According to r2SCAN, Cu4TiS4 (I-42m) has a cell volume per atom of 17.2 Å3/atom.

At the r²SCAN+rVV10 level, TiNi2Cu (Pmmn) shows an enthalpy of formation of -0.33 eV/atom.

At the G0W0@r²SCAN, with spin-orbit coupling where it matters, at 300 K level, Lu2Te3 (Fddd, No. 70) (start: r²SCAN, carriers: electrons) shows an electron DOS effective mass (G0W0) of 0.87 mₑ.

At the r²SCAN+rVV10 level, Hf4GaP (P4/mcc, No. 124) shows a compression modulus of 145 GPa.

According to HSE06, 2H-CuAlO2 (P63/mmc, No. 194) has a cell volume per atom of 10.0 Å3/atom. As measured, it has a volume of 9.99 Å³/atom (diffraction).

At the r²SCAN+U level, Ca8La8Fe8Sn7SiO48 (P1, No. 1) shows a net spin moment of 0.00 μB per atom.

At the r2SCAN level, Sc16OsW15N48 (P1, No. 1) shows an enthalpy of formation of -1.06 eV/atom.

At the r²SCAN+rVV10 level, Sr3MgSe4 (P4/mmm, No. 123) shows a compression modulus of 49 GPa.

At the QSGW level, fluorite HfO2 shows a lowest direct quasiparticle bandgap at the QSGW level of 6.81 eV. In experiments on HfO2 (monoclinic, P21/c), the smallest direct gap is 5.61 eV (powder, 300 K, diffuse reflectance).

According to LDA, ilmenite NaNbO3 has an enthalpy of formation of -2.79 eV/atom. Experiment gives NaNbO3 (orthorhombic perovskite, Pbcm) a formation enthalpy of -1299 kJ/mol, or -2.692 eV/atom (powder, 298 K, oxide melt solution calorimetry with thermochemical cycle).

At the r2SCAN level, the Co4Pt(2 3 1) surface (I4/m, No. 87) shows a work function of 4.65 eV.

At the r2SCAN level, Ba3Ru2O8 (C2/m, No. 12) shows a ρ of 5.72 g/cm3, a decomposition energy ΔEd (compound minus competing phases) of 152 meV per atom and a cohesive energy Ec of 5.18 eV/atom.